Calculated properties

According to DFT (PBE), rhombohedral ScInO3 (R3c) (on the lattice of ScBiO3) has a mean electron mass of 0.37 electron masses.
Experiment gives WO3 (P4/nmm) a volume of 13.83 Å³/atom (diffraction). According to BLYP, tetragonal WO3 (P4/nmm) has a volume of 15 Å³ per atom.
According to vdW-DF-cx, hexagonal GaS (P63/mmc) has a density of states within about 0.2 eV of the Fermi level of 0.286 states/eV per atom, a mean Fermi velocity of 8.298 10⁵ m/s, a shear modulus (Hill average) of 43.26 GPa, a Young's modulus (Hill average) of 107.8 GPa and an energy relative to the R-3m structure of 201.7 meV/atom.
At the GFN1-xTB (tight binding) level, rhombohedral TiSi6C7 (R3m) shows a hole mass (harmonic mean over directions) of 1.398 m_e.